r²SCAN predicts that Ni2CoTeO6 (#146) has a mean atomic volume of 10.4 A^3/atom.
r2SCAN+rVV10 predicts that molybdenum(VI) oxide (#11) (nonmagnetic calculation) has a mean atomic volume of 13.3 A^3/atom. When MoO3 (Pnma) is measured, the volume is 12.68 Å³/atom (293 K, diffraction).
r²SCAN gives K3Ca2Cm3S8 (R-3m) a mean atomic volume of 25.9 A^3/atom.
r²SCAN predicts that La2MgReO6 (P21/c) has a mean atomic volume of 12.6 A^3/atom.
r2SCAN+rVV10 gives O'3-sodium nickelate a mean atomic volume of 9.7 A^3/atom. In the lab, NaNiO2 (C2/m) shows a volume of 9.98 Å³/atom (diffraction).
r²SCAN predicts that RhSn2 (#64) has a mean atomic volume of 20.5 A^3/atom. Experiment gives RhSn2 (I4/mcm) a volume of 19.25 Å³/atom (diffraction).
r²SCAN predicts that matlockite-type gadolinium oxychloride has a mean atomic volume of 17.4 A^3/atom.
r²SCAN predicts that SrBe(CN2)2 (I4/mcm) has a mean atomic volume of 12.3 A^3/atom.
r²SCAN gives CsKAs2O6 (#5) a mean atomic volume of 19.8 A^3/atom.
r²SCAN predicts that Gd3CdN (Pm-3m) has a mean atomic volume of 23.3 A^3/atom.
GGA-PBE predicts that LaIrSi (#109) has a mean atomic volume of 21.9 A^3/atom. When LaIrSi (P213) is measured, the volume is 21.47 Å³/atom (diffraction).
r²SCAN predicts that Ca5Sb3As (#193) has a mean atomic volume of 29.4 A^3/atom.